{"compound": "Ge2SiC", "space_group": "P-4m2, No. 115", "method": "r2SCAN meta-GGA", "lattice constant a [Å]": 3.570, "lattice constant c [Å]": 5.146, "density [g/cm³]": 4.692, "mean distance to the nearest neighbour [Å]": 2.149, "shortest distance from Si to its first shell of neighbours [Å]": 2.321, "longest distance from Si to its first shell of neighbours [Å]": 2.321}
{"compound": "MgCN2", "space_group": "R-3m", "system": "+0.5% uniaxial strain along [0001]", "observed": "unstrained MgCN2 (R-3m): a = 3.273, c = 14.128 Å (powder X-ray diffraction)", "method": "HSE06 hybrid DFT", "lattice constant a [Å]": 3.265, "lattice constant c [Å]": 14.17, "density [g/cm³]": 2.449, "mean distance to the nearest neighbour [Å]": 1.467, "shortest distance from C to its first shell of neighbours [Å]": 1.222, "longest distance from C to its first shell of neighbours [Å]": 1.222}
{"compound": "BaMgAg2Zn", "space_group": "Imm2", "method": "DFT (PBEsol)", "lattice constant a [Å]": 4.320, "lattice constant b [Å]": 4.424, "lattice constant c [Å]": 12.36, "density [g/cm³]": 6.225, "mean distance to the nearest neighbour [Å]": 2.854}
{"compound": "C6H4ClNO2", "space_group": "P1, No. 1", "system": "at 2 GPa", "observed": "C6H4ClNO2 (P1): a = 3.678, b = 6.937, c = 7.037 Å (single crystal, 90 K, single-crystal X-ray diffraction, on the paper's own axes)", "method": "r²SCAN+D3(BJ)", "lattice constant a [Å]": 3.463, "lattice constant b [Å]": 6.657, "lattice constant c [Å]": 6.779, "density [g/cm³]": 1.915, "mean distance to the nearest neighbour [Å]": 1.205, "shortest distance from N to its first shell of neighbours [Å]": 1.327}